Simulation summary

Formula; Space group; Functional; Modulus of rigidity [GPa]; Elastic modulus [GPa]; experimental value
half-Heusler LiMgSb; F-43m; r2SCAN+rVV10; 10; 28; -
layered perovskite SRO214; -; r2SCAN meta-GGA; 78; 199; shear modulus = 66.79 GPa (single crystal, 295 K)
Al2CS; P-3m1; r2SCAN meta-GGA; 28; 70; -
ZnMn11O16; C222; r2SCAN+U; 53; 141; -
Mn3Pd7; I4/mmm, No. 139; r2SCAN meta-GGA; 58; 155; -
Nd2MoTe4O14; P-1, No. 2; r2SCAN+rVV10; 26; 65; -
Li2Ta4O11; R-3c; r2SCAN meta-GGA; 53; 143; -
MnFe5Co6; Immm; r2SCAN meta-GGA; 124; 308; -
K2LiInAs2; Cmce, No. 64; r2SCAN+rVV10; 18; 45; -
boron diselenide; P2_1/c, No. 14; r2SCAN+rVV10; 10; 25; -
Ti5Si4; P41212; r2SCAN meta-GGA; 102; 250; Young's modulus = 241 GPa (polycrystal, nanoindentation at 50 mN)
Pr4CuS3; I4/mmm, No. 139; r2SCAN meta-GGA; 41; 105; -
zinc-blende indium monoantimonide; -; r2SCAN+rVV10; 22.5; 57.9; shear modulus = 24.2 GPa (zincblende, isotropic polycrystal average), Young's modulus = 61.9 GPa (zincblende, isotropic polycrystal average)
AuScS2; R-3m, No. 166; r2SCAN meta-GGA; 19; 51; -
Sb2TeSe2; C2/m, No. 12; r2SCAN+rVV10; 17; 42; -
Sr3Cu2Sc2O5S2; I4/mmm, No. 139; r2SCAN+rVV10; 52; 133; -
Co8N; Fm-3m, No. 225; r2SCAN meta-GGA; 101; 262; -
EuGe2-type calcium disilicide; -; r2SCAN meta-GGA; 39; 98; -
HfMn2; P63/mmc; r2SCAN meta-GGA; 91; 207; -
CaAs2O6; P-31m; r2SCAN meta-GGA; 73; 184; -
Sr2ScF7; P2_1/c, No. 14; r2SCAN+rVV10; 40; 102; -
MnCo2Ga4; P4/mmm, No. 123; r2SCAN meta-GGA; 66; 165; -
rock-salt HfC; Fm-3m; r2SCAN meta-GGA; 195.1; 463; shear modulus = 193 GPa (polycrystal, 298 K, C/Hf 0.967, adjusted to zero porosity), Young's modulus = 420 GPa (rocksalt, 298 K)
TaIrBe; Pnma, No. 62; r2SCAN meta-GGA; 112; 293; -
ErNi3Si; I4mm, No. 107; r2SCAN meta-GGA; 64; 168; -
TiGeSi; Cmcm, No. 63; r2SCAN meta-GGA; 95; 227; -
Mn8Al; Fmmm, No. 69; r2SCAN meta-GGA; 59; 143; -
Sn5Se6; C2/m; r2SCAN meta-GGA; 20; 52; -
GePN3; Cc; r2SCAN meta-GGA; 93; 221; -
CuAu-ordered GaAlAs2; -; r2SCAN meta-GGA; 46; 115; -
Y3InN; Pm-3m, No. 221; r2SCAN meta-GGA; 70; 167; -
dipotassium trimolybdate; C2/c, No. 15; r2SCAN+U; 10; 27; -